First-principles data

With rev-vdW-DF2, we obtain for 2H-S2W (P63/mmc) a mean atomic volume of 18.0 A^3/atom. As measured, it has a volume of 17.68 Å³/atom (diffraction).

Calculations on tetragonal GeNiPd (P4/nmm) with DFT-PBE yield a mean atomic volume of 14.1 A^3/atom.

With PET-OMat-S (machine-learned potential), we obtain for VMoNi4 (C2/m) a mean atomic volume of 11.9 A^3/atom.

With DFT (LDA), we obtain for rhombohedral AsGaInN (R3m) a mean atomic volume of 18.5 A^3/atom.

Calculations on orthorhombic Au2Na2SeTe (Amm2) with DFT-PBE yield a mean atomic volume of 26.3 A^3/atom.

With PBE+D3(BJ), we obtain for rhombohedral BrClN2Ti2 (R3m) a mean atomic volume of 15.3 A^3/atom.

Calculations on cubic Ba2O6SnTi (Fm-3m) with DFT-PBEsol yield a mean atomic volume of 13.4 A^3/atom.

Calculations on tetragonal BaCaO6Zr2 (P4/mmm) with SevenNet-0 (machine-learned potential) yield a mean atomic volume of 14.9 A^3/atom.

Calculations on SnSi (Pmma) with PET-OMat-S (machine-learned potential) yield a mean atomic volume of 27.6 A^3/atom.

With DFT-PBE, we obtain for trigonal Hf2O8SnTi (P3m1) a mean atomic volume of 28.4 A^3/atom.

With EAM (force field), we obtain for L12 Au3Ag (Pm-3m) a mean atomic volume of 16.8 A^3/atom.

With PET-MAD-S 1.6 (machine-learned potential), we obtain for tetragonal In2NP (P-4m2) a mean atomic volume of 20.2 A^3/atom.